Simulation summary

YScInN3, slab model of the (010) surface, approximately 7 Å thick, indexed in the ordered unit cell, with La on the outermost Y sites by DFT-PBE → calculated band gap Eg 1.20 eV
orthorhombic HfO2 (hafnium(IV) oxide) [Pbca], (001) slab, 15.1 Å slab by DFT-PBE → calculated band gap Eg 3.34 eV [lab value: bulk HfO2 (monoclinic, P21/c): band gap = 5.31 eV (powder, 300 K, diffuse reflectance)]